crystal & space group & system & lab value & method & remark & result \\
\hline
Cs2TaNbO6 & P4/mmm & - & - & r2SCAN & - & shear modulus (Hill average) 127.1 GPa; Young's modulus (Hill average) 311.3 GPa; elastic constant C11 366.2 GPa; elastic constant C12 99.68 GPa; elastic constant C13 99.51 GPa \\
strontium titanium trioxide (SrTiO$_{3}$) & Amm2 & uniaxial [100] strain of +1.6%, laterally clamped & unstrained SrTiO3 (cubic perovskite, Pm-3m): electronic permittivity = 5.1 (single crystal, ellipsometry); unstrained SrTiO3 (cubic, Pm-3m): refractive index = 2.409 (at 589 nm, synthetic) & r2SCAN & - & lowest optical phonon at the zone centre (negative if imaginary) -158.3 cm⁻¹; mean electronic relative permittivity 5.507; long-wavelength refractive index (mean over directions) 2.347 \\
CuSbN$_{2}$ & I$\bar{4}$2d & - & - & PET-MAD-S 1.6 (machine-learned potential) & - & bulk modulus 136 GPa \\
villiaumite (sodium fluoride) & - & pressurized to 2 GPa & NaF (Fm-3m) at ambient pressure: band gap = 11.5 eV (approximate value) & HSEsol & - & calculated band gap 8.78 eV \\
Bi$_{2}$MnFeO$_{6}$ (bismuth manganese iron oxide) & R3 & ε$_{biax}$ = -1.5% in the (0001) plane & - & LDA & - & density of states within about 0.2 eV of the Fermi level 0.373 states/eV per atom; spin polarisation near the Fermi level -99.06 %; largest spin moment on one atom 3.467 μB \\
TiGeS3Se & P3m1 & - & - & LDA & doubtful: it includes the strain energy of another functional's geometry & formation energy -0.96 eV/atom \\
La$_{2}$YAlO$_{6}$ (lanthanum yttrium aluminum oxide) & P$\bar{6}$m2 & - & - & optB88-vdW & doubtful & hole mass (harmonic mean over directions) 2.322 m_e \\
SnSi$_{2}$Ge$_{3}$ & P3m1 & ε$_{biax}$ = -2.4% in the (11$\bar{2}$0) plane & - & GFN1-xTB (tight binding) & - & energy relative to the unstrained cell 10.33 meV/atom; mean in-plane stress, positive in tension -2.655 GPa \\